Task: estimate the LDA+SOC result for orthorhombic V2WMoTe8 (Pmm2) (remark: doubtful).
Answer: density of states N(E) averaged over approximately EF ± 0.4 eV 0.553 states/eV per atom

Q: What does GGA-PBE give for trigonal MgCdCu2O4 (P3m1)?
A: The net magnetic moment μ is 0.18 μB per atom.

As measured, ThO2 (fluorite (cubic), Fm-3m) has a band gap of 5.4 eV (single crystal, spectroscopic ellipsometry).
Q: What does GGA-PBEsol give for ThO2 (P42/mnm)?
A: The calculated bandgap is 4.11 eV.

Q: What does LDA give for orthorhombic Ga3PBi2 (Imm2)?
A: The volume is 26.4 Å3/atom.

Q: What does rSCAN give for rhombohedral CoCu (R-3m)?
A: The net magnetic moment μ is 0.90 μB per atom.

Q: What does PET-MAD-S 1.6 (machine-learned potential) give for orthorhombic W5Ge3Si7 (Fmm2) (uniaxial strain ∥ [100]: +1%)?
A: The strain-induced change in total energy is 1.676 meV per atom and the longitudinal stress in uniaxial tension (+) or compression (−) is 3.901 GPa.

Q: What does rev-vdW-DF2 give for hexagonal GeZnSSe (P-6m2)?
A: The density is 3.930 g/cm³, the mean NN distance is 2.451 Å, the unit-cell parameter a is 3.863 Å, the lattice constant c is 16.28 Å and the Ge-site bond length averaged over the 3 nearest neighbours is 2.529 Å.

Task: estimate the r²SCAN result for ZnLiAl (P4mm) (on the lattice of ZnGaAl).
Answer: calculated bandgap 0.00 eV